HfSiO4(010) surface (space group Cmmm, #65), 13.0 Å film / r²SCAN / ionization energy 7.49 eV
AgCuCl2 (space group P3m1, #156) / SevenNet-0 (machine-learned potential) / elastic constant C44 5.39 GPa / Poisson's ratio (Hill average) 0.422 / longitudinal speed of sound in a polycrystal 3.446 km/s / transverse speed of sound in a polycrystal 1.268 km/s / elastic Debye temperature 150.6 K
Ta2W(110) surface (space group P4/mmm, #123), 6.9 Å film / r2SCAN+rVV10 / work function 4.93 eV
ZrO2 (space group P42/nmc), Hf substituting for Zr, 1 in 8 / PBEsol / computed widest gap near the Fermi level 3.952 eV / computed gap between filled and empty levels 3.952 eV; vs experimental value: undoped ZrO2 (tetragonal, P42/nmc): band gap 5.8 eV
Sc3In2N5 (space group R-3m) / LDA (remark: doubtful: it includes the strain energy of another functional's geometry) / energy of formation -1.43 eV/atom
TlGaSSe, neutral S_{Se} center in a sheet, 36-atom cell, from the pure elements / PBE+D3(BJ) (remark: doubtful: it includes the strain energy of another functional's geometry) / defect formation energy -0.24 eV
In2Al3As4Sb (space group R3m, #160) / PET-OMat-S (machine-learned potential) / bulk modulus 54 GPa
monoclinic CoAs2(010) surface, 8.7 Å film / PBEsol / work function 4.96 eV
Ba2Se3S (space group P1) / PET-MAD-S 1.6 (machine-learned potential) / transverse speed of sound in a polycrystal 1.633 km/s / elastic Debye temperature 170.5 K
cubic InN(110) surface, 7.1 Å film / LDA / surface energy 1.61 J/m2
Bi2S3, P_{S} center (3-fold site) in a sheet, 4.76% P / LDA (remark: doubtful) / work function 6.46 eV
aktashite (Cu6Hg3As4S12), neutral v_{As} center (site 2 of 2), 25-atom cell, from the pure elements / PET-MAD-S 1.6 (machine-learned potential) / defect formation energy 1.65 eV
Pb3C2Ge(11-20) surface (space group P3m1, #156), 5.9 Å film / PBEsol / electron affinity 3.83 eV
ZrTiSi2 (space group P21/m), Zn substituting for Si (next to 2 Si, 4 Ti and 3 Zr), under +1% of biaxial strain in the (100) plane (on the ordered crystal's own axes), 25% Zn / PBE / lattice constant a 5.232 Å / lattice constant b 3.761 Å / lattice constant c 6.879 Å / mean distance from the doped site to its 9 nearest neighbours 2.704 Å / change in volume per atom 1.481 %
Pt3S2Se4 (space group P3m1, #156) / PBE+D3(BJ) / density of states within about 0.4 eV of the Fermi level 0.214 states/eV per atom
K5CuSb2 (space group R-3m, #166), Pb_{Cu} center, under +1.2% of biaxial strain in the (0001) plane (on the ordered crystal's own axes), 25% Pb / r²SCAN / net spin moment of the cell 1 μB / largest spin moment on one atom 0.171 μB
rock-salt PbSe(110) surface, 11.0 Å film / WC / ionization energy 4.37 eV
Cd3STe2(100) surface (space group I-4m2, #119), 6.8 Å film / PBEsol (remark: doubtful: it includes the strain energy of another functional's geometry) / surface energy 0.31 J/m2
SrAlGe(11-20) surface (space group P-6m2, #187), 6.4 Å film / r²SCAN (remark: doubtful) / density of states within about 0.2 eV of the Fermi level 0.381 states/eV per atom
ThGeO4 (space group I4_1/amd, #141) / PBEsol / volume 14.3 Å³/atom; vs experimental value: volume 14.24 Å³/atom (diffraction)
MgMnRh4O8 (space group F-43m, #216) / r²SCAN / largest spin moment on one atom 3.943 μB
Zn2SeTe (space group P-4m2, #115), Sb_{Te} center, 25% Sb / LAK / computed widest gap near the Fermi level 1.267 eV / computed gap between filled and empty levels 0.000 eV; vs experimental value: undoped ZnSe0.5Te0.5 (alloy, F-43m): band gap 2.12 eV
2H-WSSe / HSE06 / computed band gap 1.32 eV; vs experimental value: WSSe (P3m1): optical gap 1.89 eV (film, 1 layer, 4 K, reflectance contrast and photoluminescence)
AlGaAs2 (space group Cm, #8), neutral v_{Al} center (site 2 of 2), 32-atom cell / r²SCAN / computed widest gap near the Fermi level 1.125 eV / computed gap between filled and empty levels 0.000 eV